At the PBEsol level, InAl2As3 (indium aluminum arsenide) in P3m1 shows a G_Hill of 34.37 GPa, a polycrystalline Young's modulus (Hill) of 87.87 GPa, a c11 of 118.2 GPa, a c12 of 42.97 GPa and a c13 of 36.06 GPa. According to r2SCAN, NaHgP in P63mc has a G_Hill of 14.13 GPa, a polycrystalline Young's modulus (Hill) of 37.09 GPa, a c11 of 96.91 GPa, a c12 of 43.54 GPa, a c13 of 6.21 GPa and a c33 of 38.35 GPa. According to SevenNet-0 (machine-learned potential), AlGa2P3 (aluminum gallium phosphide) in I-4m2 has a G_Hill of 28.50 GPa, a polycrystalline Young's modulus (Hill) of 75.87 GPa, a c11 of 117.1 GPa, a c12 of 47.46 GPa, a c13 of 60.43 GPa and a c33 of 102.3 GPa. At the PET-OMAD-S (machine-learned potential) level, NbWSi4 (niobium tungsten silicide) in C2/m shows a G_Hill of 137.3 GPa and a polycrystalline Young's modulus (Hill) of 330.3 GPa. At the EAM (force field) level, TiTaW2 intermetallic in P4/mmm shows a G_Hill of 100.8 GPa, a polycrystalline Young's modulus (Hill) of 262.1 GPa, a c11 of 366.4 GPa, a c12 of 119.6 GPa, a c13 of 168.1 GPa and a c33 of 322.7 GPa. According to LDA, AlAsO4 in I-4 has a G_Hill of 17.11 GPa, a polycrystalline Young's modulus (Hill) of 41.39 GPa, a c11 of 53.77 GPa, a c12 of -7.94 GPa and a c13 of 20.72 GPa. According to PBEsol, zinc-blende GaSb in F-43m has a G_Hill of 31.03 GPa, a polycrystalline Young's modulus (Hill) of 77.67 GPa, a c11 of 81.27 GPa, a c12 of 37.48 GPa, a c44 of 39.20 GPa and a ν (Hill average) of 0.251. When it is measured, the shear modulus is 34.2 GPa (isotropic average of measured elastic constants), the Young's modulus is 88 GPa (zincblende, isotropic polycrystal average), the C11 is 88.5 GPa (single crystal, 298 K, adiabatic), the C12 is 40.33 GPa (298 K, ultrasonic wave velocities), the C44 is 43.3 GPa (single crystal, 298 K, adiabatic) and the Poisson's ratio is 0.31 (zincblende). According to PET-OMat-S (machine-learned potential), Fe3CoPd8 intermetallic in P2/m has a G_Hill of 69.40 GPa and a polycrystalline Young's modulus (Hill) of 179.5 GPa.